First-principles data

Ti8N (P42/mnm) by DFT-r2SCAN -> mean density of states in a window of roughly ±0.4 eV centred on E_F 1.391 states/eV per atom
MnNiSb2 (P-3m1) by PBEsol+DMFT (remark: not the ground state) -> largest long-lived d-shell local moment in the paramagnetic state 3.414 μ_B, instantaneous d-shell moment (maximum over sites) 3.572 μ_B
GaAl2P3 (Cc), +2% uniaxial deformation along [100], cell otherwise fixed by DFT-HSE06 -> electron band mass 0.33 m0
Zr2TiRh3 (Immm) by DFT-PBEsol -> calculated E_g 0.00 eV
ordered Ga0.75Al0.25P0.5As0.5 (Fmm2) by DD-r2SCANH -> calculated E_g 1.99 eV
ordered Hg0.2Mg0.8S (I-4) by CHGNet 0.3.0 (machine-learned potential) -> volume per atom 24.0 Å³/atom
NpS (Fm-3m), +0.8% biaxial strain in the (001) plane by SevenNet-0 (machine-learned potential) -> min. optical phonon freq. at Γ (imag. as negative) 197.2 cm^-1
TaS2 (R-3m), under 2 GPa pressure by rev-vdW-DF2 -> reflectivity R(λ = 589 nm) 33.21 %, refractive index n (λ = 589 nm) 1.530, optical extinction coefficient at a wavelength of 589 nm 1.662, refractive index n (λ = 193 nm) 2.487, optical extinction coefficient at a wavelength of 193 nm 2.244
Sn3Ge2Si7 (Cm), uniaxial [001] strain of +2.4% by DFT-r2SCAN -> unit-cell edge length a 13.41 Å, lattice constant b 4.014 Å, unit cell dimension c 11.84 Å, density 4.035 g/cm³, average nearest-neighbor distance ⟨d_NN⟩ 2.439 Å, smallest first-neighbour distance of tin 2.550 Å
CaIn3 (Pm-3m) by MACE-MPA-0 (machine-learned potential) -> bulk modulus B 30 GPa
Ni2MnSb (Pm-3m) by DFT-r2SCAN (remark: doubtful: it includes the strain energy of another functional's geometry) -> energy per atom referenced to the Fm-3m atomic arrangement 144.0 meV/atom
Tl2PdSe2 (Immm) by DFT-r2SCAN -> volume per atom 26.7 Å³/atom
tetragonal perovskite SrSnO3, biaxial ε_∥ = -3%, (001) plane by DFT-PBEsol -> calculated E_g 2.34 eV [measured: unstrained SrSnO3 (Pnma): band gap = 3.9 eV (powder, 295 K, UV-Vis-NIR reflectance)]
Ca2MgSi2S7 (P-421m) by DFT-r2SCAN -> volume per atom 23.5 Å³/atom
Rb2GeBr2I2 (I4/mmm) by DFT-HSE06 -> calculated direct band gap 1.754 eV, hole effective mass (harmonic mean over directions) 0.199 m0, Voigt–Reuss–Hill shear modulus 7.07 GPa, Young's modulus E in the Hill approximation 18.28 GPa, elastic stiffness constant C11 36.30 GPa, elastic stiffness constant C12 7.50 GPa
HfCo2Al5 (I4/mmm) by N12 -> formation energy -0.54 eV atom⁻¹